Simulation summary

[r²SCAN+rVV10] Ca₂Au₁₀Bi₃ (R3m, rhombohedral): volume = 21 Å³/atom
[strained cells' levels (r²SCAN, without spin-orbit coupling)] Cu₂MgSiTe₄ (I4̄2m, tetragonal): electrons' deformation potential = 3.4 eV
[r2SCAN] Bi3InTa4O16 (P2): density = 8.84 g/cm³, energy above competing phases = 54 meV/atom, cohesive energy = 6.03 eV/atom
[r2SCAN] Sr₂Zn₂As₃ (C2/m, monoclinic): electronic permittivity by r2SCAN = 11.14
[strained cells' levels (r²SCAN, without spin-orbit coupling)] Ag₂MgGeTe₄ (I4̄, tetragonal): electrons' deformation potential = 3.0 eV
[r2SCAN] BaLa8Ir5 (C2/m): volume = 34 Å³/atom
[r2SCAN] HfOsSi (Ima2): ratio of the second-greatest to the greatest of the three principal plasma energies = 0.47, share of sunlight that a flat surface absorbs = 50 %, transmittance of daylight through a film 200 nm thick = 0.00 %, plasmonic quality −ε1/ε2 at 555 nm = 0.00, reflectance at 555 nm = 48 %, contrast of the reflectance between polarisations at 555 nm = 2 points
[r²SCANh] barium metaniobate (C222₁, orthorhombic): static dielectric constant = 44 [experiment: BaNb2O6 (hexagonal): static permittivity 42 (ceramic, at microwave frequency)]
[HSE06, on the structure from r²SCAN, of the electrons alone, at long wavelengths] Li₂MnSnSe₄ (I4̄, tetragonal): birefringence = 0.084, refractive index = 2.257
[r²SCAN, from the optical spectrum] orthorhombic MnFeP (Pnma, orthorhombic): plasma energy of the free electrons = 1.58 eV
[r2SCAN] ordered Sc₀.₂₅Ga₀.₇₅N (Cm, monoclinic): lattice thermal conductivity in its best direction at 300 K by the Boltzmann equation in r2SCAN = 80.80 W/(m K)
[r2SCAN] cubic Laves phase yttrium dialuminide(210) surface: surface energy = 1.5 J/m2
[r2SCAN] NaPTeO₅ (P1̄, triclinic): bulk modulus = 40 GPa
[HSE06] YbCuW₂O₈ (P2/c, monoclinic): largest atomic moment = 0.98 μB, magnetisation = 0.00 T, lead of parallel spins over the best other order = -3 meV per magnetic atom
[r2SCAN] AgGaAl₄S₈ (P4̄2m, tetragonal): volume = 22 Å³/atom
[the Boltzmann equation for a metal (on r²SCAN's electron-phonon coupling, with PBEsol's spin-orbit correction)] Pd₃Te₄ (R3̄m, rhombohedral): mean free path of electrons at 300 K in r2SCAN, with any correction for spin-orbit coupling = 7.2 nm, phonon-limited resistivity at 300 K in r2SCAN, with any correction for spin-orbit coupling = 24.29 μΩ cm, resistivity at 300 K of a square wire 8 nm wide in r2SCAN, with any correction for spin-orbit coupling = 35.1 μΩ cm, Drude lifetime of the electrons at 300 K = 9.2 fs, ratio of the highest to the lowest resistivity by direction in r2SCAN, with any correction for spin-orbit coupling = 2.28, phonon-limited resistivity at 300 K along the best direction in r2SCAN, with any correction for spin-orbit coupling = 19.75 μΩ cm
[Meep, on r²SCAN+rVV10 with the gap of HSE06] Cu2BeGeTe4 (I-4): wire-grid extinction ratio at 365 nm = 23.4 dB, wire-grid transmittance at 365 nm = 68 %
[PBEsol] Mg₂Co₅B₄ (Pbam, orthorhombic): mean linear thermal expansion at 300 K in the full quasi-harmonic approximation by PBEsol = 9.4 10⁻⁶/K, share of the positive part of the expansion at 300 K that modes with a negative Grüneisen parameter cancel, by PBEsol = 0.00 %
[r²SCANh] Sc₃GaO₆ (R3̄, rhombohedral): calculated band gap = 6.0 eV
[HSE06] ordered Hg₀.₅Zn₀.₅Se₀.₅S₀.₅ (R3m, rhombohedral): lattice thermal conductivity in its best direction at 300 K by the Boltzmann equation in HSE06 = 3.79 W/(m K)
[r²SCAN+U] CuFeGa₄O₈ (I4̄m2, tetragonal) (remark: the magnetic order is undecided): largest atomic moment = 3.50 μB, magnetisation = 0.40 T, size of the spin polarisation at Fermi level = 100 %
[PBEsol] potassium lithium sulphate (Pna2₁, orthorhombic), compare: mixture: volume in PBEsol = 14.01 Å³ per atom, formation energy in PBEsol = -1.977 eV per atom [experiment: KLiSO4 (P63): volume 14.12 Å³/atom (diffraction)]
[r2SCAN] ZrMnSi₂(103) surface (Immm, orthorhombic): surface energy = 1.8 J/m2
[r2SCAN] Fe₂NiB(101) surface (Pnma, orthorhombic): work function = 4.5 eV